DFT results

PbFCl-type BaFI, (100) surface, 9.2 Å slab
functional: PBE
VBM depth below vacuum: 5.05 eV

Sc$_2$YN$_3$, thin film exposing the (110) face, approximately 9 Å thick, {100} in cubic notation
functional: PBE
VBM depth below vacuum: 3.18 eV

PdSeS [Pca2$_1$, no. 29], (100) surface, 8.5 Å slab
functional: PBEsol
VBM depth below vacuum: 5.16 eV

trirutile-type Ta$_2$MgO$_6$, (001) surface, 18.4 Å slab
functional: PBEsol
VBM depth below vacuum: 7.45 eV

Zn$_4$CaSrP$_4$ [C2/m, no. 12], (010) surface, 8.0 Å slab
functional: PBEsol
VBM depth below vacuum: 4.06 eV

GaInSe$_2$ [P$\bar{3}$m1, no. 164], two-dimensional crystal, 4-layer-thick film
functional: PBEsol+D3(BJ)
VBM depth below vacuum: 5.50 eV

P, sheet, under +0.8% of biaxial strain in its plane
functional: PBE
VBM depth below vacuum: 5.07 eV

orthorhombic PbCsBr$_3$, (010) surface, 9.1 Å slab
functional: HSE06
VBM depth below vacuum: 6.54 eV
measured: PbCsBr3 (orthorhombic perovskite, Pnma): ionisation energy 6.53 eV (film, UPS with fitted band onset)

Sn$_2$ZrS$_6$ [C2/m, no. 12], two-dimensional crystal, 1L
functional: HSE06@PBE
VBM depth below vacuum: 7.23 eV

AlSc$_3$N$_4$ [C2/m, no. 12], (010) surface, 4.7 Å slab
functional: r2SCAN
VBM depth below vacuum: 3.67 eV

PbCdSeTe [P3m1, no. 156], (11$\bar{2}$0) surface, 11.6 Å slab
functional: PBE
VBM depth below vacuum: 4.68 eV

cubic Mg$_2$Ge, (111) surface, 14.8 Å slab
functional: PW91
VBM depth below vacuum: 3.31 eV

Sn$_2$CGe [R3m, no. 160], (11$\bar{2}$0) surface, 7.8 Å slab
functional: LDA
VBM depth below vacuum: 4.40 eV

Hf2TiSnS8 [Cm], sheet, 1 layer
functional: r2SCAN
VBM depth below vacuum: 6.66 eV

ZnMgSe$_2$ [R3m, no. 160], (11$\bar{2}$0) surface, 4.0 Å slab
functional: RPBE
VBM depth below vacuum: 6.13 eV

GeSi$_3$ [R3m, no. 160], (11$\bar{2}$0) surface, 5.8-Å-thick slab passivated with hydrogen
functional: PBEsol
VBM depth below vacuum: 4.76 eV